Mg2VAs3 (Cmc21)
functional: DFT-r2SCAN
density: 3.587 g/cm^3
average distance from each atom to its closest neighbor: 2.425 angstrom
lattice parameter a: 12.34 angstrom
cell length b: 7.241 angstrom
c-axis lattice parameter: 6.722 angstrom
average distance d_avg from V to the 4 nearest atoms: 2.347 angstrom

AuCu2 (C2/m)
functional: DFT-HSE06
density of states N(E) averaged over approximately E_F ± 0.4 eV: 0.222 states/eV per atom

Mg3BN3 (P4/mmm, No. 123), optimization started from an orthorhombic Pmmm cell
functional: WC
remark: doubtful: the gap is so narrow that the bands may be crossed or inverted
calculated smallest direct gap: 0.268 eV

Ag4TiTe4 (I-42m, No. 121), -4.5% equibiaxial strain in (110)
functional: r²SCAN+rVV10
V/N: 27.4 Å³/atom

NiAg3In2 (P-3m1, No. 164)
functional: DFT-PBEsol
bulk modulus B_0: 113 GPa

rocksalt HfN, uniaxially strained by +1.6% along [111]
functional: DFT-r2SCAN
phonon resistivity ρ_ph perpendicular to c at T = 300 K: 16.47 uOhm cm
ρ_ph(300 K) along c: 16.02 uOhm cm
electron-phonon interaction constant lambda: 0.972
mean free path of electrons at 300 K: 4.229 nm
expt.: unstrained HfN (Fm-3m): resistivity = 33 μΩ cm (295 K, handbook value); unstrained HfN (cubic, Fm-3m): resistivity = 33 μΩ cm (298 K)

Ca4La2AlInO2 (I4/mmm, No. 139)
functional: MACE-MPA-0 (machine-learned potential)
remark: doubtful: the cell and its end members may not have kept one structure
mixing energy relative to Ca2LaAlO and Ca2LaInO in the P4/mmm structure: 1.983 meV/atom

YAu2Si2 (I4/mmm, No. 139), using the YCu2Si2 cell parameters
functional: DFT-r2SCAN
density of states N(E) averaged over approximately E_F ± 0.2 eV: 0.175 states/eV per atom

NaAlSTe (I2_12_12_1, No. 24)
functional: DFT-PBEsol
remark: doubtful
hole conductivity effective mass (directional harmonic mean): 0.507 m0

Co3Al2Ge (Cmmm, No. 65)
functional: DFT-r2SCAN
net magnetization: 0.28 μB/atom

ScZrRuZn (F-43m, No. 216)
functional: DFT-PBEsol
V/N: 17.1 Å³/atom

FeB-type HfSi (Pnma, No. 62), +1.5% biaxial strain parallel to (100), zero out-of-plane strain
functional: MACE-MPA-0 (machine-learned potential)
lowest optical phonon frequency at Γ (imaginary shown as negative): 79.54 cm^-1

KLaZr2O6 (P4/mmm, No. 123)
functional: DFT-r2SCAN
conduction-band effective mass: 0.60 m0

Sc3Se2S2 (C2/m), +3% biaxial strain in the (001) plane, other dimensions held
functional: DFT-PBEsol
density of states N(E) averaged over approximately E_F ± 0.2 eV: 0.309 states/eV per atom
energy relative to the unstrained structure: 18.50 meV/atom
⟨σ_∥⟩ (tension positive): 4.480 GPa

Ga2AlP2Bi (I-4m2, No. 119)
functional: DFT-PBEsol
bulk modulus B_0: 66 GPa

In2AlAsSb2 (P3m1, No. 156)
functional: PET-OMat-S (machine-learned potential)
V/N: 32.0 Å³/atom